Computed values

When rhombohedral AlBP<sub>2</sub> (space group R3m) (+2% uniaxial strain along [11-20]) is calculated with PBEsol, the volume is 16.1 A^3/atom. In the lab, RbCl (Fm-3m) at ambient pressure shows a volume of 35.63 Å³/atom (diffraction). We ran PBE+D3(BJ) on rock-salt rubidium chloride (space group Fm-3m) (at 0.5 GPa) and found that its volume is 35.4 A^3/atom. Experimentally, unstrained Na3SbSe4 (I-43m) has a volume of 26.38 Å³/atom (diffraction). We ran revPBE on cubic sodium tetraselenoantimonate (space group I-43m) (+0.5% biaxial strain in the (001) plane) and found that its volume is 29.3 A^3/atom. We ran LDA on ScAlGaN3 (space group P3m1) and found that its volume is 9.4 A^3/atom. We ran PBEsol on cubic SrLi intermetallic (space group Pm-3m) and found that its volume is 36.6 A^3/atom. When tetragonal GaBAs<sub>2</sub> (space group P-4m2) (+1% biaxial strain in the (001) plane) is calculated with PBE, the volume is 18.7 A^3/atom. When SnGeO4 (space group I41/a) is calculated with PET-OMAD-S (machine-learned potential), the volume is 10.4 A^3/atom. We ran SevenNet-l3i5 (machine-learned potential) on cubic cesium hexaiodotellurate(IV) (Cs<sub>2</sub>TeI<sub>6</sub>) (space group Fm-3m) (+2.4% biaxial strain in the (001) plane) and found that its volume is 50.3 A^3/atom.